Computed values

r2SCAN+rVV10 gives the Bi2GaIn (110) surface [I-42d] (6.9 Å film) a theoretical band gap of 0.2 eV.

PBEsol gives an Al(Ga) center in GaAuCa2 [Fm-3m] (1 in 8) a density of states within about 0.4 eV of the Fermi level of 0.574 states/eV per atom.

PBEsol gives the Zn3MgO4 (100) surface [I4/mmm] (10.6 Å film) a theoretical band gap of 1.1 eV. As measured, Zn3MgO4 (alloy, P63mc) has a band gap of 3.83 eV (film, optical absorption).

r2SCAN+rVV10 predicts that the WZrMn2O8 (010) surface [Cmmm] (3.5 Å film) (remark: not the ground state) has a largest spin moment on one atom of 3.432 μB.

SCAN+rVV10 gives a neutral O(i) center in RuTiBa2O6 [I4/mmm] (30-atom cell, from the pure elements) (remark: doubtful: it includes the strain energy of another functional's geometry) a formation energy of 2.0 eV.

r2SCAN gives Cl substituting for O (site 3 of 4) in SnGe3O8 [P2/m] (1 in 32) a theoretical widest gap near the Fermi level of 1.645 eV and a theoretical gap between filled and empty levels of 0.000 eV.

HSE06 gives the VMgO3 (010) surface [Cmcm] (5.1 Å film) an ionization energy of 6.6 eV.

rVV10 predicts that a neutral V(Te) center (site 4 of 5) in InSb3SeTe5 [R3m] (40-atom cell) has a density of states within about 0.4 eV of the Fermi level of 0.271 states/eV per atom.

r2SCAN+rVV10 predicts that a Ga(Al) center in Al2Sr3As4 [C2/c] (1 in 8) (remark: doubtful: it includes the strain energy of another functional's geometry) has a substitution energy of 0.5 eV.

HSE06+D3 gives an isolated sheet of NbS2F2 [P-1] (2 layers) a theoretical smallest direct gap of 2.921 eV.

r2SCAN gives Sc2SbS [Pmmn] a lattice constant a of 3.904 Å, a lattice constant b of 6.539 Å, a lattice constant c of 6.866 Å, a density of 4.618 g/cm³, a mean distance to the nearest neighbour of 2.721 Å and a mean distance from Sb to its 6 nearest neighbours of 2.901 Å.

HSE06 predicts that Mg4Ag4Ga4Se11I [Cm] has a theoretical widest gap near the Fermi level of 1.004 eV and a theoretical gap between filled and empty levels of 0.000 eV.

PBEsol predicts that a Cu(Pt) center in PtB [R-3m] (1 in 14) has a substitution energy of 1.0 eV.

PBEsol gives TlMgCsTe2 [C2/m] a bulk modulus of 14 GPa.

HSE06 gives a Ni(Cu) center in GaCu6O8 [I4/mmm] (1 in 12) a density of states within about 0.4 eV of the Fermi level of 0.323 states/eV per atom.

HSE06 gives the Fe2EuP2 (101) surface [I4/mmm] (3.5 Å film) a density of states within about 0.2 eV of the Fermi level of 0.177 states/eV per atom, a spin polarisation near the Fermi level of 44.27 % and a largest spin moment on one atom of 6.910 μB.

HISS gives a neutral Ga vacancy in Mg2InGa [P4/mmm] (32-atom cell) a density of states within about 0.4 eV of the Fermi level of 0.346 states/eV per atom.

r2SCAN+D3(BJ) gives InAu4 [I4/m] a volume of 18 Å³/atom.

r2SCAN gives the Ni5Pt4 (100) surface [I4/mmm] (15.6 Å film) a mean distance to the nearest neighbour of 2.491 Å, a distance between the film's outermost nuclei of 14.40 Å and a shortest distance between two atoms of 2.376 Å.

r2SCAN predicts that CaCO3 [P-1] has a theoretical smallest direct gap of 5.731 eV.

HSEsol predicts that the NaO (010) surface [Immm] (12.1 Å film) has an ionization energy of 4.8 eV.

PET-OMat-S (machine-learned potential) gives Co4CN [Fdd2] a shear modulus (Hill average) of 102.1 GPa, a Young's modulus (Hill average) of 268.8 GPa, a highest zone-centre vibration of the computed cell of 722.9 cm⁻¹, an energy of mixing from Co2N and Co2C in the Pnnm structure of -8.403 meV/atom, a Poisson's ratio (Hill average) of 0.317 and a longitudinal speed of sound in a polycrystal of 6.931 km/s.

PET-OMat-S (machine-learned potential) predicts that a Nb(Zr) center in Ni4CrZr [F-43m] (1 in 4) (remark: not the ground state) has a substitution energy of 0.8 eV.

AM05 gives Ba3SrMg2S4Br4 [Amm2] (remark: doubtful: it includes the strain energy of another functional's geometry) an energy of mixing from Ba2MgS2Br2 and Sr2MgS2Br2 in the I4/mmm structure of 1.725 meV/atom.